First-principles data

With hybrid DFT (HSE06), we obtain for CaNiLiGa (R3m) a lowest optical phonon at the zone centre (negative if imaginary) of 129.0 cm⁻¹.
With rev-vdW-DF2, we obtain for NiAs-type PdTe (+1% (0001) biaxial strain) a lowest optical phonon at the zone centre (negative if imaginary) of 77.67 cm⁻¹.
With DFT-LDA, we obtain for AgSn2Te3 (Immm) (+3% uniaxial strain along [010]) a lowest optical phonon at the zone centre (negative if imaginary) of -35.65 cm⁻¹.
With MACE-MPA-0 (machine-learned potential), we obtain for orthorhombic HfPdIn (Cmcm) a lowest optical phonon at the zone centre (negative if imaginary) of 82.40 cm⁻¹.
With hybrid DFT (HSE06), we obtain for trigonal Co2Al3 (P-3m1) a lowest optical phonon at the zone centre (negative if imaginary) of 211.8 cm⁻¹.
Calculations on cubic YIr4In (F-43m) with hybrid DFT (HSE06) yield a lowest optical phonon at the zone centre (negative if imaginary) of -94.49 cm⁻¹.
With rigid-ion Morse (force field), we obtain for orthorhombic SnO2 (Pbca) (+1.5% (001) biaxial strain) (remark: doubtful: this method may have relaxed the cell to another structure than the given one) a lowest optical phonon at the zone centre (negative if imaginary) of 38.46 cm⁻¹.
Calculations on tetragonal ordered Cd0.75Zn0.25Pt (I4/mmm) with DFT (r2SCAN) yield a lowest optical phonon at the zone centre (negative if imaginary) of 66.83 cm⁻¹.
With DFT (r2SCAN), we obtain for tetragonal Mg2CuGaSe4 (I-42m) ([110] axis strained by +2.4%, remaining dimensions unchanged) a lowest optical phonon at the zone centre (negative if imaginary) of 67.23 cm⁻¹, a mean electronic relative permittivity of 6.167 and a long-wavelength refractive index (mean over directions) of 2.483.
Calculations on chalcostibite CuSbS2 (Pnma) (at 4 GPa) with DFT (r2SCAN) yield a lowest optical phonon at the zone centre (negative if imaginary) of 30.07 cm⁻¹, a mean lattice thermal conductivity at 300 K of 4.116 W/(m K) and a mean lattice thermal conductivity at 300 K with a single isotope of each element of 4.133 W/(m K). Experimentally, CuSbS2 (Pnma) at ambient pressure has a thermal conductivity of 1.5 W/(m K) (300 K).
Calculations on tetragonal VPt (P4/mmm) (+1.5% (100) biaxial strain) with DFT (r2SCAN) yield a lowest optical phonon at the zone centre (negative if imaginary) of 156.7 cm⁻¹.
With rVV10, we obtain for trigonal AsSeCl (P3m1) (ε_biax = +3% in the (0001) plane, all other strains zero) a lowest optical phonon at the zone centre (negative if imaginary) of 79.34 cm⁻¹.
With DFT (r2SCAN), we obtain for monoclinic SrY2F8 (C2/m) ([001] axis strained by -1.5%, remaining dimensions unchanged) a lowest optical phonon at the zone centre (negative if imaginary) of 38.51 cm⁻¹, a mean electronic relative permittivity of 2.424 and a long-wavelength refractive index (mean over directions) of 1.557.
Calculations on rhombohedral Ag4SrAs2 (R-3m) with DFT (PBEsol) yield a lowest optical phonon at the zone centre (negative if imaginary) of 52.98 cm⁻¹.
With rVV10, we obtain for InGaSSe2 (R3m) a lowest optical phonon at the zone centre (negative if imaginary) of 33.07 cm⁻¹.
With DFT (PBEsol), we obtain for rhombohedral ordered K0.5Li0.5Se3At (R3) a lowest optical phonon at the zone centre (negative if imaginary) of -42.51 cm⁻¹.
Calculations on trigonal LiRuF6 (P312) (ε_biax = +2.4% in the (0001) plane, all other strains zero) with SevenNet-l3i5+D3(BJ) (machine-learned potential) yield a lowest optical phonon at the zone centre (negative if imaginary) of 106.1 cm⁻¹.
With DFT (r2SCAN), we obtain for rhombohedral ordered Cd0.6Hg0.4Se (R3m) (ε_biax = +1% in the (10-10) plane, all other strains zero) a lowest optical phonon at the zone centre (negative if imaginary) of 17.97 cm⁻¹.
With hybrid DFT (HSE06), we obtain for L12 TaCo3 (Pm-3m) (+1.6% (111) biaxial strain) a lowest optical phonon at the zone centre (negative if imaginary) of 166.8 cm⁻¹.
With hybrid DFT (HSE06), we obtain for rhombohedral Mo2Cr3Fe (R-3m) (under 12 GPa pressure) a lowest optical phonon at the zone centre (negative if imaginary) of 127.8 cm⁻¹.
Calculations on rhombohedral ordered Cd0.75Zn0.25S0.25Te0.75 (R3m) with Stillinger-Weber (force field) yield a lowest optical phonon at the zone centre (negative if imaginary) of 37.90 cm⁻¹.
With DFT (r2SCAN), we obtain for orthorhombic ordered Si1.5Ge0.5C (Imm2) a lowest optical phonon at the zone centre (negative if imaginary) of 159.1 cm⁻¹.
With MACE-MPA-0 (machine-learned potential), we obtain for cubic MnNi7 (Fm-3m) (-2.25% (001) biaxial strain) a lowest optical phonon at the zone centre (negative if imaginary) of 117.4 cm⁻¹.
With AM05, we obtain for layered hexagonal MgMoN2 (+2% strain applied along the [0001] axis) a lowest optical phonon at the zone centre (negative if imaginary) of 115.7 cm⁻¹, a mean electronic relative permittivity of 11.22 and a long-wavelength refractive index (mean over directions) of 3.349.